Q: What does r2SCAN meta-GGA give for trigonal V6CN5 (P-3m1)?
A: The formation enthalpy is -1.1 eV per atom.

Q: What does DFT (PBEsol) give for SrLiIn4Pd2 (Immm)?
A: The min. optical phonon freq. at Γ (imag. as negative) is 78.02 cm⁻¹.

Task: estimate the HSEsol result for rhombohedral Hf3TaN3 (R3m).
Answer: electronic density of states near the Fermi level (within about 0.2 eV) 0.268 states/eV per atom

Task: estimate the revPBE0 result for monoclinic aluminum niobate (+2% biaxial strain in the (001) plane).
Answer: computed lowest direct band-gap energy E_dir 6.108 eV

Task: estimate the HSE06 hybrid DFT result for tetragonal Ca2Ag2SeTeF2 (P4mm) (on the lattice of Sr2Ag2SeTeF2).
Answer: computed lowest direct band-gap energy E_dir 1.528 eV

Q: What does DD-r²SCANH give for r-boron nitride (R3m) (at 1.5 GPa)?
A: The computed band gap is 6.3 eV.
When BN (3-layer polytype, R3m) at ambient pressure is measured, the optical gap is 5.95 eV (8 K, micro-photoluminescence).

Task: estimate the DFT (PBEsol) result for rhombohedral SrAgCuZn (R3m).
Answer: V/N 22 Å³/atom

Task: estimate the r2SCAN meta-GGA result for orthorhombic CaInBr3 (Cmcm).
Answer: V/N 33 Å³/atom